DFT results

Ti-Ag-Hg compound Ti4Ag3Hg in No. 139; MACE-MPA-0 (machine-learned potential); volume 17.5 Å³/atom
Na-Ba-Hg-Bi compound NaBaHgBi in No. 216; PET-MAD-S 1.6 (machine-learned potential); volume 34.0 Å³/atom
lead oxide (PbO2) in No. 12; PET-MAD-S 1.6 (machine-learned potential); volume 14.6 Å³/atom; vs observed: PbO2 (P42/mnm): volume 13.88 Å³/atom (diffraction)
SrPtGe3 in Fmm2; PET-MAD-S 1.6 (machine-learned potential); volume 20.7 Å³/atom
Ba-Pt-In compound BaPt4In in No. 216; r2SCAN; volume 19.7 Å³/atom
Ag5Sn in P2/m; PBEsol; volume 17.6 Å³/atom
CoIrGe2 in Pmn21, +1% uniaxial strain along [010]; HSE06 (remark: doubtful: it relaxed to a cell whose proportions differ from the given one's by over 8%); volume 14.0 Å³/atom
lithium beryllium phosphide (LiBeP) in No. 129; PBEsol+D3(BJ); volume 12.1 Å³/atom; vs observed: volume 13.15 Å³/atom (diffraction)
FrLi3S2 in P-3m1; r2SCAN; volume 33.7 Å³/atom
Ag2Ga2SeSTe2 in C2, +1% biaxial strain in the (001) plane; HSE06; volume 27.2 Å³/atom
Mn-Fe compound Mn2Fe3 in No. 69, under an applied pressure of 6 GPa; PET-OMat-S (machine-learned potential); volume 10.9 Å³/atom
magnesium zirconium nitride (MgZr3N) in No. 47; HISS; volume 19.0 Å³/atom